PBEsol gives rock-salt NaF (Fm-3m) (remark: without LO-TO splitting) a highest-frequency Γ mode without LO–TO splitting of 240 cm⁻¹. As measured, NaF (Fm-3m) has a highest zone-centre phonon of 250.5 cm⁻¹.

optB88-vdW predicts that iron trigallide (FeGa3) (P4_2/mnm) has a heat of formation of -0.21 eV per atom. When it is measured, the formation enthalpy is -99.2 kJ/mol, or -0.257 eV/atom (powder, 298 K, direct synthesis calorimetry).

RPA gives cotunnite-type SrH2 (Pnma) (on the r2SCAN structure) a cohesive energy per atom of 2.71 eV per atom. Measurements on SrH2 (Pnma) find a cohesive energy of 2.69 eV per atom.

BLYP predicts that Mn3O4 (I41/amd) has a second-order elastic constant C33 of 105 GPa, a second-order elastic constant C44 of 45.8 GPa and a second-order elastic constant C66 of 29.3 GPa.

HSE06+D3 gives huanzalaite (magnesium tungstate) an atomic volume of 10.7 Å³ per atom. In experiments on it, the volume is 10.98 Å³/atom (diffraction).

revPBE+D3 predicts that Co3Al2Si3O12 garnet (remark: D3 may have made this false) has a polycrystalline shear modulus G of 87.6 GPa, an aggregate Young's modulus of 225 GPa, a ν_iso of 0.283, a second-order elastic constant C11 of 292 GPa, a second-order elastic constant C12 of 112 GPa and a second-order elastic constant C13 of 112 GPa.

r²SCAN+rVV10 gives aluminium chloride (AlCl3) (C2/m) a lattice parameter along the a axis of 5.924 Å, a lattice constant b of 10.254 Å, a c lattice constant of 6.120 Å and a unit cell parameter beta of 108.36 °. Measurements on it find a = 5.914, b = 10.234, c = 6.148 Å (diffraction structure refinement, on the paper's own axes).

revTPSS gives PrAlO3 (R-3c) a lattice parameter along the a axis of 5.354 Å and a c lattice constant of 12.991 Å. As measured, it has a = 5.334, c = 12.97 Å (rhombohedral, hexagonal cell).

PBEsol predicts that iron oxychloride (FeOCl) (Pmmn) has a second-order elastic constant C33 of 7.6 GPa, a second-order elastic constant C44 of 2.6 GPa and a second-order elastic constant C66 of 44.5 GPa.

MS2 predicts that URu2Si2 (I4/mmm) (remark: the same as without the splitting, since it is a metal in MS2) has a highest zone-center phonon frequency with LO-TO splitting of 463 cm⁻¹.

PBEsol predicts that chalcopyrite zinc germanium arsenide has a second-order elastic constant C33 of 104 GPa, a second-order elastic constant C44 of 52.3 GPa and a second-order elastic constant C66 of 51.6 GPa.

revPBE gives Mn5Si3-type Y5Si3 an atomic volume of 25.1 Å³ per atom.

PBE gives B1 lithium hydride a bulk modulus B of 36 GPa. Experiment gives it a bulk modulus of 35.7 GPa (NaCl structure).

revPBE predicts that layered LiCoO2 (R-3m) has an atomic volume of 8.4 Å³ per atom. Experiment gives it a volume of 8.06 Å³/atom (diffraction).

vdW-DF-cx predicts that galena (PbS) (Fm-3m) has a heat of formation of -0.58 eV per atom. Experimentally, it has a formation enthalpy of -100.4 kJ/mol, or -0.5203 eV/atom (298 K).

MS2 gives α-cobalt iodide (P-3m1) an atomic volume of 32.4 Å³ per atom.